Computed values

We ran PBE0@PBE on Cs₄ZnCl₆ (No. 229) (at 4.5 GPa) and found that its calculated band gap is 6.21 eV.

We ran MACE-MPA-0 (machine-learned potential) on Lu₄CoSn₈ (No. 25) and found that its volume is 24.2 Å³/atom.

We ran PBE on Cs₂PtC₂ (No. 164) and found that its volume is 30.1 Å³/atom. When it is measured, the volume is 28.71 Å³/atom (diffraction).

When Mn3PtO (P-4m2) (+0.8% uniaxial strain along [110]) is calculated with MACE-MPA-0 (machine-learned potential), the volume is 15.4 Å³/atom.

We ran PBEsol on BeCo (Pm-3m) and found that its volume is 8.6 Å³/atom. Experimentally, BeCo (Pm-3m) has a volume of 8.85 Å³/atom (diffraction).

When CrVS₄ (No. 187) is calculated with PBE+D3(BJ), the volume is 15.9 Å³/atom.

When InGaSeTe (No. 160) is calculated with PBE+D3(BJ) (remark: without LO-TO splitting), the highest zone-center phonon is 250 cm-1.

We ran r2SCAN on NbSb₂O₆ (No. 61) and found that its density of states within about 0.4 eV of the Fermi level is 0.262 states/eV per atom.